orthorhombic CuSbF₄ (space group Cmmm), P = 8 GPa | PBEsol | calculated band gap: 0.00 eV
monoclinic Si₂GeO₆ (space group C2) | GW (G0W0 from PBE) | calculated band gap: 7.94 eV
trigonal GaInP₂ (space group P3m1), -3% isotropic strain within the (0001) plane | GW (G0W0 from PBE) | calculated band gap: 1.50 eV [lab value: GaInP2 (phase not stated): band gap = 1.83 eV (p-type)]
monoclinic InSb₃Se₂Te₄ (space group Cm) | HSE06 (remark: doubtful: the step to a band edge, which was taken from another method's bands, may not hold here) | calculated band gap: 0.22 eV
Nb3W3Co6Cu (space group Cm) | PBEsol | calculated band gap: 0.00 eV
AgI (space group Fm-3m) | r2SCAN+D3(BJ) | calculated band gap: 1.07 eV [lab value: AgI (wurtzite, P63mc): band gap = 2.8 eV (300 K)]
trigonal Se, +1.6% isotropic strain within the (0001) plane | HSE06@PBE | calculated band gap: 1.18 eV [lab value: unstrained Se (grey (trigonal), P3121): band gap = 1.8 eV]
Ni4GeSi (space group Pmc21), -2.4% biaxial strain in the (100) plane, other dimensions held | PBEsol | calculated band gap: 0.00 eV
trigonal SnAl₂MgO₆ (space group P3̄m1), -1% isotropic strain within the (0001) plane | HSE06 | calculated band gap: 1.39 eV
tetragonal CoFe₃ (space group P4/mmm) | r2SCAN | calculated band gap: 0.00 eV
orthorhombic Zr₃CN₂ (space group Immm), ε_[001] = -1%, uniaxial | PBE | calculated band gap: 0.00 eV
Ta2O5 (space group Pmmn) | HSE06+D3(BJ) | calculated band gap: 3.85 eV [lab value: Ta2O5 (phase not stated): band gap = 4.0 eV]
tetragonal InCuNa₂P₂ (space group P4̄m2) | HSE03 | calculated band gap: 0.59 eV
tetragonal In₂ZnTe₄ (space group I4̄), +1.6% isotropic strain within the (001) plane | GLLB-SC | calculated band gap: 1.49 eV [lab value: unstrained In2ZnTe4 (I-4): band gap = 1.4 eV (roughly, a direct gap, at an unstated temperature, by optical absorption)]
trigonal CdSe (space group P3₂21) | HSE06 | calculated band gap: 1.28 eV [lab value: CdSe (P63mc): band gap = 1.7 eV (bulk)]
orthorhombic NiPd (space group Pmmn), ferromagnetic (010) planes stacked antiferromagnetically | PBE | calculated band gap: 0.00 eV
cubic TiBaO₃ | HSE06 | calculated band gap: 3.04 eV [lab value: band gap = 3.41 eV (thermal gap from high-temperature equilibrium conductivity (above 600 C), conductivity minimum vs PO2)]
AgInI2, sheet, -1.6% uniaxial strain along a shortest lattice vector | PBE | calculated band gap: 2.11 eV
orthorhombic Pb₈SSe₇ (space group Amm2), ε_[100] = -1%, uniaxial | rev-vdW-DF2 | calculated band gap: 0.27 eV
InTe (space group C2/m) | r2SCAN+D3(BJ) | calculated band gap: 0.36 eV [lab value: InTe (I4/mcm): band gap = 0.22 eV (polycrystal, optical absorption)]
triclinic V₂CdP₄O₁₄ (space group P1̄) | PBE0 | calculated band gap: 3.81 eV
ZrAsBr, sheet, +1.2% uniaxial strain in its plane, at right angles to a shortest lattice vector | PBE0@PBE | calculated band gap: 3.00 eV
GaAlO3 (space group R3c) | AM05 | calculated band gap: 3.69 eV [lab value: GaAlO3 (alloy, R-3c): band gap = 6.45 eV (film, XPS energy-loss onset)]
orthorhombic Sn₂S₃Se (space group Ima2), +2% isotropic strain within the (001) plane | PBE+D3 | calculated band gap: 0.65 eV
ferroelectric LiNbO3 (space group R3c), at 3 GPa | HSE06@PBE | calculated band gap: 5.49 eV [lab value: LiNbO3 (R3c) at ambient pressure: band gap = 4.0 eV (approximate)]
tetragonal MnMg₄O₅ (space group I4/mmm) | PBEsol | calculated band gap: 0.00 eV
tetragonal Ga₅CuSe₈ (space group P4̄2m), constrained to the CuIn₅Se₈ lattice | LAK | calculated band gap: 0.55 eV
monoclinic Li₅In₃O₄ (space group C2/m) | PBE+U | calculated band gap: 0.00 eV
cubic SnCuNi₂ (space group Fm3̄m), ε_[111] = +1.2%, uniaxial | PBE | calculated band gap: 0.00 eV
Cu (space group Fm-3m), +2.4% uniaxial strain along [111], other dimensions held | PBEsol | calculated band gap: 0.00 eV [lab value: unstrained Cu (Fm-3m): band gap = 0 eV (a metal, no gap)]
orthorhombic ZnMgO₂ (space group Cmmm), +1.6% equibiaxial strain in (001), other strain components zero | LDA (VWN) | calculated band gap: 1.84 eV [lab value: Mg0.5Zn0.5O (alloy): band gap = 4.5 eV (film)]
tetragonal SnSrLi₂S₄ (space group I4̄2m), P = 2 GPa | HSE06@PBE | calculated band gap: 3.58 eV [lab value: SnSrLi2S4 (I-42m) at ambient pressure: band gap = 3.1 eV (powder, optical absorption edge)]